Calculated properties

1T-tin disulfide, +1.5% shear strain between [11-20] and [1-100] by GW (G₀W₀@PBE) => computed VBM–CBM gap 2.0 eV [measured: unstrained SnS2 (berndtite, P-3m1): band gap 2.1 eV]
trigonal S4Te4VW3 (space group P3m1) by SevenNet-0 (machine-learned potential) (remark: doubtful: it includes the strain energy of another functional's geometry) => heat of formation -0.5 eV atom⁻¹
hexagonal NaSb (space group P63/mmc) by PET-OMat-S (machine-learned potential) => atomic volume 37 Å^3/atom [measured: NaSb (P21/c): volume 29.80 Å³/atom (diffraction)]
orthorhombic O4SbTa (space group Pmn21) by DFT-PBEsol => G_H 49.78 GPa, VRH-averaged elastic modulus E 121.5 GPa, Poisson's ratio (Hill) 0.220, polycrystalline longitudinal sound velocity 4.325 km s⁻¹, isotropic aggregate V_S 2.591 km s⁻¹
orthorhombic ordered PtGe0.5Si0.5 (space group Pmc21), +2.4% uniaxial strain along [001], other dimensions held by DFT-PBE => DOS near E_F (about ±0.2 eV) 0.237 states/eV per atom
ZrSiC2 (space group P63mc) by PET-MAD-S 1.6 (machine-learned potential) => elastic stiffness coefficient c44 39.03 GPa, Poisson's ratio (Hill) 0.309, polycrystalline longitudinal sound velocity 7.485 km s⁻¹, isotropic aggregate V_S 3.936 km s⁻¹, θ_D from the mean sound velocity 551.6 K
orthorhombic ordered Ba0.5Sr0.5Zr0.5Ti0.5O3 (space group Pmm2) by SevenNet-l3i5 (machine-learned potential) => min. optical phonon freq. at Γ (imag. as negative) 67.41 cm-1
rhombohedral ordered Si0.5Ge0.5 (space group R-3m), +2% biaxial strain in the (0001) plane by Tersoff (force field) => atomic volume 22 Å^3/atom
monoclinic ordered SnSi1.5Ge0.5C2 (space group Cm) by r²SCAN+rVV10 (remark: doubtful: the k-mesh, or the interpolation on it, may be too coarse) => DOS near E_F (about ±0.2 eV) 0.098 states/eV per atom
TiW (space group Cmmm), -3% biaxial strain in the (001) plane by r²SCAN+rVV10 => DOS near E_F (about ±0.2 eV) 1.319 states/eV per atom, average v_F 4.256 10⁵ m/s
rutile titanium dioxide by GW (G₀W₀@PBE) => computed VBM–CBM gap 3.1 eV [measured: band gap 3.05 eV (rutile, crystalline)]
rhombohedral Cs2O (cesium oxide) (space group R-3m), +3% uniaxial strain along [1-100] by DFT-PBE => min. optical phonon freq. at Γ (imag. as negative) 46.65 cm-1
monoclinic PtTe4W (space group P2/m) by rev-vdW-DF2 => ρ 9.406 g/cm3, mean nearest-neighbor separation 2.718 Å, a-axis lattice constant 5.857 Å, lattice parameter b 3.771 Å, c 7.113 Å, β angle of the conventional unit cell 92.45 degrees
tetragonal Ni3Ru2Zn (space group P4/mmm) by DFT-PBE => DOS near E_F (about ±0.4 eV) 1.102 states/eV per atom
cubic K2SnCl6 (potassium hexachlorostannate) (space group Fm-3m) by DFT (LDA) => heat of formation -1.7 eV atom⁻¹ [measured: formation enthalpy -1518 kJ/mol (single crystal, 298 K)]
hexagonal Mo3S8Ta (space group P-6m2) by rSCAN => computed VBM–CBM gap 0.0 eV
trigonal ordered AlTe0.25Se0.25S0.5 (space group P3m1) by PBE+D3 => electron band mass 0.49 m₀
rhombohedral Cu5Mo (space group R-3c), -1.5% biaxial strain in the (0001) plane by DFT-PBEsol => DOS near E_F (about ±0.4 eV) 0.740 states/eV per atom, ΔE vs. the undeformed cell 6.351 meV per atom, direction-averaged in-plane stress σ_ip (positive for tension) -5.955 GPa
1T-hafnium diselenide (space group P-3m1), -0.5% biaxial strain in the (0001) plane by PBE+D3(BJ) => a-axis lattice constant 3.697 Å, c 6.090 Å, ρ 7.752 g/cm3, mean nearest-neighbor separation 2.663 Å, shortest bond length from Hf to its first coordination sphere 2.663 Å, distance from hafnium to the furthest atom in its first coordination sphere 2.663 Å [measured: unstrained HfSe2 (P-3m1): density 7.46 g/cm³; unstrained HfSe2 (hexagonal, P-3m1): a = 3.75 Å]
monoclinic Mo5Nb2Ti (space group Cm), -2.4% biaxial strain in the (001) plane by MACE-MPA-0 (machine-learned potential) => atomic volume 16 Å^3/atom
telluronevskite (Bi3Se2Te) by r²SCAN+D3(BJ) (remark: doubtful: it includes the strain energy of another functional's geometry) => heat of formation -0.3 eV atom⁻¹
trigonal Se8Sn3Zr (space group P-3m1) by PBE+D3(BJ) => atomic volume 25 Å^3/atom
orthorhombic ordered CdSn0.5Ge0.5As2 (space group Fmm2) by DFT-r2SCAN => relative energy vs. I-4 ordering 40.88 meV per atom
trigonal AlGaInP3 (space group P3m1), -2% biaxial strain in the (0001) plane by DFT-r2SCAN => ΔE vs. the undeformed cell 10.07 meV per atom, direction-averaged in-plane stress σ_ip (positive for tension) -3.753 GPa
cubic HfHg2 (space group Fd-3m) by vdW-DF-cx => DOS near E_F (about ±0.2 eV) 1.098 states/eV per atom
hexagonal close-packed rhenium, +0.75% biaxial strain in the (0001) plane by DFT-PBEsol (remark: without LO-TO splitting) => highest Γ-point phonon frequency 111 cm-1
tetragonal perovskite barium titanate, -2% biaxial strain in the (110) plane by rigid-ion Morse (force field) (remark: doubtful) => ΔE vs. the undeformed cell 11.62 meV per atom, direction-averaged in-plane stress σ_ip (positive for tension) -7.475 GPa
CSi7 (space group P3m1), at 1.5 GPa by DFT-PBEsol => a-axis lattice constant 3.611 Å, c 12.16 Å, ρ 2.522 g/cm3, mean nearest-neighbor separation 2.168 Å, shortest bond length from Si to its first coordination sphere 1.916 Å, distance from silicon to the furthest atom in its first coordination sphere 2.344 Å
AlF3 (space group Pm-3m), +1% biaxial strain in the (001) plane by DFT-r2SCAN => electron band mass 0.56 m₀
rhombohedral BrNNaTi (space group R3m) by DFT-PBEsol => net magnetic moment μ 0.2 μB/atom
InAlNSb (space group R3m), -2.25% uniaxial strain along [1-100] by PET-MAD-S 1.6 (machine-learned potential) => ΔE vs. the undeformed cell 2.258 meV per atom, uniaxial tensile stress (negative in compression) -1.523 GPa
tetragonal Co2IN (space group P-4m2) by DFT-PBE => DOS near E_F (about ±0.2 eV) 1.273 states/eV per atom, average v_F 1.548 10⁵ m/s, elastic stiffness coefficient c11 139.2 GPa, elastic stiffness coefficient c12 78.65 GPa, elastic stiffness coefficient c13 56.94 GPa, elastic stiffness coefficient c33 119.3 GPa